DFT results

* CaHgSn (No. 186): PBEsol average DOS within approximately ±0.2 eV of the Fermi level 0.150 states/eV per atom
* La2Ni4AlP3 (No. 115), Zn at the Al position (Zn_{Al}), 1-in-4 replacement: r2SCAN+rVV10+SOC average DOS within approximately ±0.4 eV of the Fermi level 0.544 states/eV per atom
* lanthanum yttrium sulfide (LaYS3) (No. 11): r²SCAN calculated Eg^dir 1.274 eV
* NiTi (Pnma): SevenNet-l3i5 (machine-learned potential) ΔHf -0.42 eV atom⁻¹ [experiment: NiTi (Pm-3m): formation enthalpy = -62.19 kJ/mol (solution calorimetry in liquid Al)]
* Hf4S3Se5 (No. 156), Sb at the Se position (Sb_{Se}) (site 4 of 5), 1-in-20 replacement: r2SCAN+D3(BJ) (remark: doubtful: the moment doesn't fit the electron count, so bands are partly filled on this k-mesh) total magnetization of the cell 0.556 μ_B, highest spin moment of any atom 0.191 μ_B
* RbAuC2 (No. 123): HSE06 calculated width of the largest electronic gap close to EF 3.069 eV, calculated energy gap between occupied and unoccupied states 3.069 eV
* Ti5VN3 (No. 65): PBEsol average DOS within approximately ±0.4 eV of the Fermi level 0.537 states/eV per atom
* Ni6InSn (No. 123), neutral vacant In site (Vac_{In}), cell size N_atoms = 32: r²SCAN average DOS within approximately ±0.4 eV of the Fermi level 0.761 states/eV per atom, spin polarization P close to the Fermi level -48.14 %, highest spin moment of any atom 0.495 μ_B
* TlNi3O6 (C2/m), (100) surface, 9.4 Å film: r²SCAN CBM depth below vacuum 6.24 eV
* SrS3 (Aea2), (010) surface, 8.1 Å film: optB88-vdW (remark: doubtful: it includes the strain energy of another functional's geometry) E_surf 0.46 J m⁻²
* Hf2FeSi2 (No. 12), As at the Si position (As_{Si}) (next to 1 Fe, 7 Hf and 1 Si), 1-in-12 replacement: vdW-DF3-opt1 (remark: doubtful: it includes the strain energy of another functional's geometry) substitution energy E_sub 0.03 eV
* Sc2IrO6 (No. 136), neutral F at an interstitial site (F_{i}), 36-atom host supercell, chemical potentials taken from the elemental phases: r²SCAN formation energy E_f -0.77 eV
* Y3Zn4Al7 (No. 12), Mg at the Zn position (Mg_{Zn}) (9-fold site), 1-in-12 replacement: LDA (remark: doubtful: it includes the strain energy of another functional's geometry) substitution energy E_sub 0.98 eV
* Ta2Nb (No. 139), (100) face, 11.5 Å thick film: TASK workfunction 3.00 eV
* Na2Li2ZrS4 (No. 12): PBEsol (remark: doubtful) hole effective mass (harmonic mean over directions) 0.743 m0
* Pt5Sn (No. 12), (100) face, 16.7 Å thick film: r2SCAN+SOC workfunction 5.08 eV
* Zr2Zn3Al3 (No. 47), Sc at the Zr position (Sc_{Zr}), 1-in-8 replacement: HISS average DOS within approximately ±0.4 eV of the Fermi level 0.226 states/eV per atom
* FrPbCO3F (No. 187): N12-SX calculated band gap 4.84 eV
* YScN2 (No. 10), neutral vacant N site (Vac_{N}) (site 2 of 4), 24-atom host supercell, chemical potentials taken from the elemental phases: SCAN+rVV10 (remark: doubtful: it includes the strain energy of another functional's geometry) formation energy E_f 3.96 eV
* Mn2CoO6, nanosheet: HSE03 (remark: not the ground state) highest spin moment of any atom 3.010 μ_B
* LaRhGe2 (No. 63), (001) face, 4.3 Å thick film: r²SCAN mean NN distance 2.637 Å, extent of the slab's atomic coordinates along the surface normal 2.308 Å, shortest nearest-neighbor distance 2.444 Å
* HfTa3V8 (No. 156): PBEsol bulk modulus B0 199 GPa
* CdSn3Se4 (No. 166), neutral Cu at an interstitial site (Cu_{i}), 32-atom host supercell, chemical potentials taken from the elemental phases: r²SCAN formation energy E_f 1.18 eV
* LaPd2GaGe (No. 129), (100) face, 6.5 Å thick film: r2SCAN+rVV10 E_surf 1.44 J m⁻²
* Mg3Hf3Zr (No. 176): r2SCAN+SOC volume per atom 22.1 Å³/atom
* Co3NiAl3 (R3m), Ru substituting for Co (site 1 of 3), 16.7% Ru: r²SCAN (remark: doubtful) total magnetization of the cell 8.537 μ_B
* chalcopyrite zinc germanium arsenide: AM05 calculated energy gap between occupied and unoccupied states 0.178 eV
* CaMg2Cu2 (No. 12): SevenNet-l3i5 (machine-learned potential) minimum optical phonon frequency ω_min at the Γ point (imaginary modes negative) 99.52 cm-1
* Ta2CrS5Se (Cm), P substituting for Se, 1 in 4: PET-OMat-S (machine-learned potential) (remark: doubtful: it includes the strain energy of another functional's geometry) substitution energy E_sub 1.43 eV
* Ta4CuGa (No. 97), Mn at the Cu position (Mn_{Cu}), 1-in-4 replacement: HSE06 substitution energy E_sub 1.69 eV
* Mg4Rh3Cu (No. 139), (100) face, 10.9 Å thick film: PBEsol E_surf 1.57 J m⁻²
* LaPdZnGe2 (No. 119): HSE06 average DOS within approximately ±0.2 eV of the Fermi level 0.204 states/eV per atom